DFT results

TiPdNi₂Ge₂ in P4mm, no. 99 / PBEsol / elastic stiffness c13: 149.0 GPa / elastic stiffness c33: 265.8 GPa / elastic stiffness c44: 33.78 GPa / largest atomic spin magnetic moment: 0.056 Bohr magnetons / Poisson's ratio (Hill): 0.386 / aggregate compressional wave velocity V_P: 5.146 km/s
C15 TaV₂ / PET-OMat-S (machine-learned potential) / formation enthalpy: -0.1 eV/atom
Cs2IrBr5 in P4/mmm / LDA / formation enthalpy: -1.4 eV/atom
SnGe2SiO8 in P-4 / r2SCAN / median optical excitation energy: 11.03 eV
Cr2PdTe6 in P-31m / r2SCAN / net magnetic moment μ: 0.6 μB per atom
Zr₂MnCu in P4/mmm, no. 123, P4/mmm chemical order, 33% hetero-pairs / MACE-MPA-0 (machine-learned potential) / volume per atom: 17 Å^3/atom
Ni₃Al₅ in Cmmm, no. 65 / PBEsol / DOS within ~0.4 eV of E_F: 0.311 states/eV per atom
antiperovskite Ba₃SnO in Pm3̄m, no. 221 / r2SCAN / cell length a: 5.467 angstrom / ρ: 5.556 g/cm³ / mean nearest-neighbour (NN) spacing: 2.960 angstrom / min. O–1NN distance: 2.733 angstrom / d_max from O to its first coordination shell: 2.733 angstrom; vs experiment: a = 5.448 Å (antiperovskite)
PdAgF₄ in C2/m, no. 12 / HSE06 / wavenumber of the lowest-lying optical phonon at the Brillouin zone centre (negative if imaginary): 38.32 cm-1
15R-ZnS in R3m / optPBE-vdW / volume per atom: 20 Å^3/atom; vs experiment: volume = 19.85 Å³/atom (15-layer polytype, diffraction)
NiTa₂Cl₁₂ in P1̄, no. 2 / PBEsol+DMFT / max. long-lived d moment (PM state): 1.867 Bohr magnetons / maximum instantaneous local moment of a d shell: 1.905 Bohr magnetons
perovskite KNiF₃ in Pm3̄m, no. 221, (001) biaxial strain, ε_∥ = +1.5%, ε_⊥ = 0 / r2SCAN (remark: doubtful) / electron effective mass: 2.40 mₑ
ZrPo in P6₃/mmc, no. 194, +0.5% [11̄00] uniaxial strain / PET-MAD-S 1.6 (machine-learned potential) (remark: without LO-TO splitting) / maximum zone-center phonon frequency (no LO-TO splitting): 166 cm-1
RbCrI₃ in C2/m, no. 12, nonmagnetic calculation / PBEsol / cell length a: 13.36 angstrom / lattice parameter b: 7.714 angstrom / cell length c: 6.420 angstrom / ρ: 5.202 g/cm³ / mean nearest-neighbour (NN) spacing: 2.903 angstrom
NbCrW₄CN₅ in Pm, no. 6 / HSE06 / volume per atom: 10 Å^3/atom
NdHI₂ in R3m, no. 160 / MACE-MPA-0+D3(BJ) (machine-learned potential) (remark: not the ground state) / elastic stiffness c44: 5.24 GPa / Poisson's ratio (Hill): 0.212